wurtzite InN [P63mc], +1.2% biaxial strain in the (0001) plane
functional: PET-OMat-S (machine-learned potential)
mean atomic volume: 16 Å³/atom
measured: unstrained InN (P63mc): volume = 15.39 Å³/atom (diffraction)

ScGaN2 [R-3m], lattice parameters set to ScAlN2 values
functional: PBEsol
harmonic mean of the directional hole effective masses: 0.601 m0

SbFeO2F2 [C2/c], +2% biaxial strain in the (100) plane, other dimensions held
functional: SevenNet-0 (machine-learned potential)
ΔE vs. the undeformed cell: 4.390 meV atom⁻¹
average in-plane stress (tensile positive): 2.442 GPa

Nb2Se5 [Pmmn]
functional: LDA
density ρ: 4.890 g cm⁻³
average nearest-neighbour interatomic distance: 2.393 angstrom
lattice parameter a: 4.833 angstrom
length of lattice vector b: 16.02 angstrom
length of lattice vector c: 5.092 angstrom
mean distance between the Se site and its first-shell neighbors: 2.508 angstrom

HfZr4CN4 [R-3m], +3% biaxial strain in the (11-20) plane
functional: LDA
mean atomic volume: 12 Å³/atom

trigonal BaSi2 [P-3m1], +4.5% shear strain between [11-20] and [0001]
functional: PBE
remark: doubtful
avg. Fermi velocity v_F: 5.439 10⁵ m/s

RuIr [Pm-3m]
functional: revPBE
remark: without LO-TO splitting
ω_max(Γ): 147 cm⁻¹

ScAg2Al [Fm-3m]
functional: PET-MAD-S 1.6 (machine-learned potential)
E_f: -0.3 eV/atom

Fe6Co [C2/m], (001) biaxial strain, ε = -0.8%
functional: PBE
mean atomic volume: 11 Å³/atom

KTiPBr2 [P-6m2]
functional: PBEsol
E_f: -1.1 eV/atom

Hf2ZrMoSi4 [Pmmm]
functional: PW91
remark: doubtful: it includes the strain energy of another functional's geometry
E_f: -0.3 eV/atom

Ta6CN2 [C2/m]
functional: SCAN
electronic density of states near the Fermi level (within about 0.2 eV): 0.401 states/eV per atom